* CuCrO2 in R-3m: HSEsol isotropic shear modulus 61.8 GPa, isotropic Young's modulus 167 GPa, isotropic Poisson's ratio 0.350, elastic constant C11 261 GPa, elastic constant C12 87.2 GPa, elastic constant C13 142 GPa; vs experiment: C11 242 GPa (experimental value quoted from Aktas et al.)
* green phase BaCuO$_{5}$Y$_{2}$: r2SCAN+D4 lattice constant a 12.133 Å, lattice constant b 5.649 Å, lattice constant c 7.132 Å; vs experiment: a = 12.188, b = 5.662, c = 7.132 Å (diffraction, on the paper's own axes)